Calculations on MoAs2 in Fd-3m with HSE06 yield a lowest optical phonon at the zone centre (negative if imaginary) of -81.18 cm⁻¹.
With r2SCAN, we obtain for ordered MgSe0.75Te0.25 in Cm, #8 (uniaxially strained by -0.5% along [010]) a static permittivity of 7.0.
Calculations on Mg2NiN2 (magnesium nickel nitride) in C2/m, #12 (+3% (001) biaxial strain) with PBEsol yield a density of states within about 0.2 eV of the Fermi level of 0.216 states/eV per atom, an energy relative to the unstrained cell of 15.35 meV/atom and a mean in-plane stress, positive in tension of 6.655 GPa.
With HSE06, we obtain for Mg4ZnCdO6 in C2/m a mean electron mass of 0.31 m_e.
With PBEsol+U+SOC, we obtain for DyTi2Co2 in I4/mmm (+1.5% uniaxial strain along [100], other dimensions held) (remark: doubtful) a density of states within about 0.2 eV of the Fermi level of 0.858 states/eV per atom.
With vdW-DF2, we obtain for Ti2MoC2Si in P3m1, #156 a volume of 12.7 Å³/atom.
Calculations on TiAuZnAl intermetallic in Pmmm, #47 with SG4 (remark: without LO-TO splitting) yield a top optical phonon of 338 cm-1.
With HSE06, we obtain for MgLa3N (magnesium lanthanum nitride) in Pm-3m, #221 a longitudinal speed of sound in a polycrystal of 4.424 km/s, a transverse speed of sound in a polycrystal of 2.585 km/s and an elastic Debye temperature of 281.6 K.
With HSE06, we obtain for Au4Cu3 intermetallic in I4/mmm, #139 an energy of formation of -0.05 eV/atom.
Calculations on ScAu2AgGa2 in P-3m1 with AM05 yield a volume of 17.1 Å³/atom.
Calculations on RbScO2 (rubidium scandium oxide) in P6_3/mmc, #194 (uniaxial ε_[1-100] = +2%, ε_⊥ = 0) with CAM-B3LYP yield a calculated band gap of 8.20 eV.
Calculations on GaAl3As3Sb in P3m1, #156 (+2.4% (0001) biaxial strain) with HSE06 yield a lattice constant a of 4.191 Å, a lattice constant c of 13.37 Å, a density of 4.061 g/cm³, a mean distance to the nearest neighbour of 2.502 Å, a shortest distance from Sb to its first shell of neighbours of 2.615 Å and a longest distance from Sb to its first shell of neighbours of 2.669 Å.
Calculations on Zn3CdO2S2 in C2, #5 (+1% (001) biaxial strain) with r2SCAN yield a static permittivity of 10.3.
Calculations on Ga3B4P7 in I-4m2 with HSE06 yield a lowest optical phonon at the zone centre (negative if imaginary) of 86.14 cm⁻¹.
Calculations on CuPdIn intermetallic in C2/m, #12 (with the lattice vectors of PtPdIn) with r2SCAN yield an electron-phonon coupling constant λ of 0.526 and an electrons' mean free path at 300 K of 7.778 nm.
With PBEsol, we obtain for YHfPt4Si2 (yttrium hafnium platinum silicide) in P-6m2, #187 (with the lattice vectors of YHfPt4Ga2) a phonon-limited resistivity at 300 K of 13.7 μΩ cm.
With PET-MAD-S 1.6 (machine-learned potential), we obtain for TiCuGe (titanium copper germanide) in P-62m, #189 a lowest optical phonon at the zone centre (negative if imaginary) of 107.3 cm⁻¹.
Calculations on Mg2TiO4 in C2/m with Hartree-Fock+SOC yield a volume of 11.5 Å³/atom.
With LDA, we obtain for VMn3Ge2C2 in P3m1, #156 (remark: doubtful: it includes the strain energy of another functional's geometry) an energy of formation of -0.20 eV/atom.
With r2SCAN, we obtain for FePd3Al4 intermetallic in P4/mmm, #123 a volume of 13.5 Å³/atom.
With SevenNet-l3i5 (machine-learned potential), we obtain for SrNiAuCd intermetallic in R3m, #160 (+4.5% (11-20) biaxial strain) an energy relative to the unstrained cell of 19.49 meV/atom and a mean in-plane stress, positive in tension of 2.725 GPa.
With PET-OMat-S (machine-learned potential), we obtain for Ga3AlAs2Bi2 in Pmm2, #25 a shear modulus (Hill average) of 27.01 GPa, a Young's modulus (Hill average) of 67.40 GPa, a Poisson's ratio (Hill average) of 0.248, a longitudinal speed of sound in a polycrystal of 3.707 km/s, a transverse speed of sound in a polycrystal of 2.146 km/s and an elastic Debye temperature of 232.3 K.
Calculations on AgInS2 (silver indium sulfide) in P3m1, #156 with HSE06 (remark: doubtful: it includes the strain energy of another functional's geometry) yield an energy of formation of -0.44 eV/atom.
With LDA, we obtain for MgScIrPt intermetallic in P4mm, #99 a volume of 15.4 Å³/atom.
Calculations on BaSrCrTaO6 in F-43m, #216 (8 GPa) with mBJ (remark: not the ground state) yield a net moment of 0.30 μB/atom.
With HSE06, we obtain for InAlPAs in P3m1, #156 (1 GPa) a calculated band gap of 2.12 eV.
With r2SCAN, we obtain for W5VN6 in P-6m2 a volume of 9.9 Å³/atom.
Calculations on In6PAs5 in C222, #21 with PBE0 yield a volume of 27.9 Å³/atom.
With PBEsol, we obtain for SrNbO3 in Imma a volume of 12.9 Å³/atom. Experimentally, SrNbO3 (Pnma) has a volume of 13.07 Å³/atom (diffraction).
Calculations on ordered Si0.75Ge0.25O2 in P1, #1 with MACE-MPA-0 (machine-learned potential) yield an energy of mixing from GeO2 and SiO2 in the C2 structure of 5.327 meV/atom.
With optB86b-vdW+U, we obtain for AgErS2 (silver erbium sulfide) in R-3m, #166 a net moment of 0.75 μB/atom.
Calculations on Ti5Ga intermetallic in Cmmm, #65 (uniaxial ε_[001] = +3%, ε_⊥ = 0) with r2SCAN (remark: without LO-TO splitting) yield a top optical phonon of 253 cm-1.